Computed values

Within DFT (PBE), Nb3TiO8 (space group C2/m) (remark: doubtful) is found to have a largest local spin magnetic moment μ_spin of 0.209 Bohr magnetons.

Within r2SCAN meta-GGA, LiFeSi2O6 pyroxene (space group C2/c) is found to have a largest local spin magnetic moment μ_spin of 4.180 Bohr magnetons.

Within PBE+U, CoZn3V8O16 (space group P1) is found to have a largest local spin magnetic moment μ_spin of 2.660 Bohr magnetons.

MnNi2Cu (space group Cmmm) was studied in DFT-LDA, where its largest local spin magnetic moment μ_spin equals 2.603 Bohr magnetons.

Mn2HfO4 (space group P4122) was studied in r2SCAN meta-GGA, where its largest local spin magnetic moment μ_spin equals 4.500 Bohr magnetons.

Within DFT (PBEsol), MnZnS2 (space group Cm) is found to have a largest local spin magnetic moment μ_spin of 4.572 Bohr magnetons.

Mn2TlIn3O8 (space group R3m) was studied in PBE+U, where its largest local spin magnetic moment μ_spin equals 4.600 Bohr magnetons.

Within r2SCAN meta-GGA, Ag2MnNiF7 (space group Imma) is found to have a largest local spin magnetic moment μ_spin of 3.830 Bohr magnetons.

CeZn5 (space group P6/mmm) was studied in RPBE+D3, where its largest local spin magnetic moment μ_spin equals 0.677 Bohr magnetons.

EuZn2PAs (space group P3m1) was studied in revPBE, where its largest local spin magnetic moment μ_spin equals 6.748 Bohr magnetons.

Within DFT (PBEsol), MnTe (space group I-4m2) (at p = 6 GPa) is found to have a largest local spin magnetic moment μ_spin of 3.790 Bohr magnetons. Measurements on MnTe (NiAs type, P63/mmc) at ambient pressure find an ordered moment of 5 μB (for Mn).

Co3O4 (space group Fd-3m) (at 3 GPa) was studied in DFT (PBEsol), where its largest local spin magnetic moment μ_spin equals 2.165 Bohr magnetons. As measured, Co3O4 (normal spinel, Fd-3m) at ambient pressure has an ordered moment of 3.02 μB (for Co).

Sr2CuFeF9 (space group P21) was studied in r2SCAN meta-GGA, where its largest local spin magnetic moment μ_spin equals 4.260 Bohr magnetons.

AgCr2ReO8 (space group I-4) was studied in PBE+U, where its largest local spin magnetic moment μ_spin equals 3.730 Bohr magnetons.

Ca2Ni12As7 (space group P-6) was studied in DFT (PBE), where its largest local spin magnetic moment μ_spin equals 0.000 Bohr magnetons.

cubic V4GaSe8 was studied in HSE06 hybrid DFT, where its largest local spin magnetic moment μ_spin equals 1.535 Bohr magnetons.